Compound; Space group; Case; Theory; Calculated E_g [eV]; experiment
ZnRuLa4; Cmmm; -; mBEEF; 0.0; -
LaPtCuGa; R3m; -; r2SCAN+rVV10; 0.0; -
Pd2LaGeSi; I4mm; -; HSE06 hybrid DFT; 0.0; -
Pd4Nb; I4/m; -1.5% (001) biaxial strain, out-of-plane dimension fixed; LAK; 0.0; -
Al2PtBa; R3m; -; r2SCAN meta-GGA; 0.0; -
ZnMg3Ge2O8; R-3m; -; v2-sregTM; 2.7; -
In6N5As; P31m; -; r2SCAN+D3(BJ); 0.0; -
M-TaYO4; -; +1% uniaxial deformation along [100]; DFT-LDA; 4.1; unstrained TaYO4 (C2/c): band gap 5.0 eV (transmittance)
Ta4AuIn3; P4/mmm; -; vdW-DF2; 0.0; -
IrRh2Zn; Cmmm; -; HSE12; 0.0; -
B5P2AsBi2; C2; at a pressure of 5 GPa; evGW0@r2SCAN; 1.5; -
Zn5MgS3Se3; P3m1; -; MS2; 2.0; -
beta′-MoO3; P21/c; -; rev-vdW-DF2; 1.4; MoO3 (orthorhombic alpha-MoO3, Pnma): band gap 3.2 eV
Zn3GaAl; P63mc; -; r2SCAN+D3(BJ); 0.0; -
ThOHBr; R-3m; on the lattice of ThOHCl; HSE06+D3(BJ); 4.3; -
AlCdB4; Immm; -; DFT (PBEsol); 0.0; -